DFT results

rutile TiO2 [P42/mnm] by r²SCAN -> density 4.25 g cm⁻³, decomposition energy (negative if stable) 14 meV per atom, energy of cohesion 6.77 eV atom⁻¹; vs expt.: density 4.25 g/cm³ (rutile), cohesive energy 458 kcal/mol (rutile)
Cu2 Ge1 Hg1 S2 Se2(110) surface [No. 5] by r²SCAN -> surface formation energy 0.41 J/m2
Br5 In1 Sn2(211) surface [No. 140] by r²SCAN+rVV10 -> surface formation energy 0.25 J/m2
Co9 Hf2 Th1 [No. 166], u: 10.0, j: 1.2, double counting: fixed, bands: r2scan, kelvin: 600 by r²SCAN+DMFT at 600 K with U = 10 eV, J = 1.2 eV and a fixed double counting -> resistivity change with the assumed scattering rate scaled by 0.1 34 %, κe(600 K) from paramagnetic DMFT 16.3 W/(m·K)
O4 Ta1 Zr1 [No. 14] by r²SCAN+rVV10 (remark: the magnetic order is undecided) -> total magnetic moment per atom 0.08 μB per atom
HgCd4S5 [I-4m2], temperature: 300 by Boltzmann equation in r²SCAN -> BTE-calculated mean phonon thermal conductivity κph at 300 K using the r²SCAN functional 2.35 W/(m·K), lattice thermal conductivity along the least conductive direction at 300 K (r2SCAN) 1.34 W/(m·K), κL,max/κL,min (r2SCAN, 300 K) 2.13, r2SCAN average phonon linewidth-to-frequency ratio at 300 K 2.2 %, wave-like tunneling fraction of the lattice thermal conductivity at 300 K from the Boltzmann transport equation with r2SCAN 4.94 %
Si1 Te4 Zn2 [No. 82], temperature: 300 by Boltzmann equation in r²SCAN -> BTE-calculated mean phonon thermal conductivity κph at 300 K using the r²SCAN functional 5.34 W/(m·K), worst-direction phonon thermal conductivity kph at 300 K (Boltzmann transport, r2SCAN) 4.17 W/(m·K), anisotropy factor κ_lat(max)/κ_lat(min) at T = 300 K from the BTE with the r2SCAN meta-GGA 1.42, r2SCAN average phonon linewidth-to-frequency ratio at 300 K 0.8 %, wave-like tunneling fraction of the lattice thermal conductivity at 300 K from the Boltzmann transport equation with r2SCAN 0.83 %
Sc2GaTe [Cmcm], temperature: 300, grain: 20, mass of: Sc, mass: 167.3 by Boltzmann equation in the hybrid HSE06, with Sc's mass set to 167.3 -> average phonon linewidth-to-frequency ratio at 300 K from the HSE06 Boltzmann transport equation with the mass of one element altered 1.12 %, coherence fraction κC/κL at 300 K (HSE06 phonon BTE, one element's mass changed) 2.25 %, proportion of heat-carrying phonon scattering due to 4-phonon interactions at 300 K (Peierls-Boltzmann equation, HSE06 hybrid functional, one element assigned a different mass) 9.0 %, median mean free path for heat conduction at 300 K from the phonon Boltzmann equation with HSE06 and a modified mass for one element 25.8 nm
Ga1 Mn3 V2 [No. 65] by r²SCAN -> CIELAB a* − b* 0.0
olivine-type Mn2SiS4 [Pnma] by hybrid HSE06, quasi-harmonic to first order -> average linear thermal expansion coefficient at 300 K (HSE06) 11.9 ppm/°C, HSE06 average coefficient of linear thermal expansion between 300 and 1000 K 12.7 ppm/°C, Grüneisen γ (300 K, HSE06) 1.14, HSE06 thermal pressure coefficient at 300 K 2.05 MPa/K
F1 K2 S2 V1 [No. 164] by r²SCAN -> shear modulus 29 GPa, modulus of elasticity in tension 74 GPa
rock-salt InN [Fm-3m] by r²SCAN -> r2SCAN-BTE phonon thermal conductivity at 300 K, maximised over all directions 14.57 W/(m·K)
B1 Rh6 Sn4 [No. 194] by r²SCAN -> second-highest principal plasma energy divided by the highest 0.59, solar absorptance of a flat surface 43 %, luminous transmittance in daylight (10 nm film) 20 %, plasmonic FOM (−Re ε/Im ε) at 633 nm 0.00, optical reflectance for 633 nm light 61 %, difference in %R between polarizations (λ = 633 nm) 18 points
Al1 Ta3(010) surface [No. 63] by r²SCAN -> work function 4.78 eV
Ba2Ga [C2/m] by r²SCAN, from the Fermi surface -> mean plasma energy ħω_p 1.80 eV
Ba1 O4 Sm2 [No. 62] by r²SCAN -> shear modulus 56 GPa, modulus of elasticity in tension 143 GPa
LaCrSe3 [Pnma] by Meep, on r²SCAN with the gap of HSE06 -> wire grid polarizer contrast ratio at 365 nm 23.5 dB, pass-axis transmittance of the wire grid at 365 nm 68 %
Rb2TiTeS2 [Cmcm] by r²SCAN+rVV10 -> shear modulus 15 GPa, modulus of elasticity in tension 38 GPa
InTe [Fm-3m] by r²SCAN -> enthalpy of formation -0.40 eV atom⁻¹; vs expt.: InTe (I4/mcm): formation enthalpy -71.2 kJ/mol (298.15 K, direct synthesis in a calorimetric bomb)
magnesium scandium sulfide (MgSc2S4) [No. 227] by ensemble Monte Carlo (on r²SCAN's valleys corrected by HSE06) -> drift velocity of electrons in an electric field of 100 kV/cm 0.56 10⁷ cm/s
RuTaO4 [C2/m], no spin by r²SCAN -> enthalpy of formation -2.12 eV atom⁻¹
Ga1 In1 Se4 Zn1 [No. 82] by r²SCANh -> low-frequency dielectric constant 9.5
LiYB [Cmcm] by Meep, on r²SCAN -> wire grid polarizer contrast ratio at 365 nm 13.6 dB, pass-axis transmittance of the wire grid at 365 nm 59 %
Ca1 Cu2 In1 [No. 51] by r²SCAN -> volume per atom 19.1 Å³/atom